Calculated properties

Within DFT (r2SCAN), the (110) surface of rock-salt ScS [Fm-3m] (10.9 Å film) is found to have a work function of 2.86 eV.
Within DFT-PBEsol, the (010) surface of HfTa2NbC4 [C2/m] (6.3 Å film) is found to have a surface energy of 3.65 J/m².
Nb_Li⁰ in rhombohedral LiNbO₃ [R3c, No. 161] (40-atom cell) was studied in DFT (r2SCAN), where its net spin moment of the cell equals 2 μB and its largest spin moment on one atom equals 0.527 μB.
Within HSE06@PBE, the (001) monoclinic Ag₂CO₃ surface (14.8 Å film) is found to have an electron affinity of 5.26 eV.
Within DFT-PBEsol, a sheet of InS is found to have a theoretical widest gap near the Fermi level of 1.939 eV and a theoretical gap between filled and empty levels of 1.939 eV.
Within DFT-PBEsol, the (100) NiFe surface [Pmmn, No. 59] (5.0 Å film) is found to have a net moment of 1.77 μB per atom.
Within HSE03, the (101̄0) Cu₂GaAlO₄ surface [P3̄m1, No. 164] (12.6 Å film) is found to have a theoretical band gap of 2.10 eV. Measurements on bulk CuAl0.5Ga0.5O2 (alloy, R-3m) find a band gap of 2.84 eV (optical absorption).
Within revPBE, the (111) antifluorite Na₂Te surface (16.4 Å film) (remark: doubtful: it includes the strain energy of another functional's geometry) is found to have a surface energy of 0.12 J/m².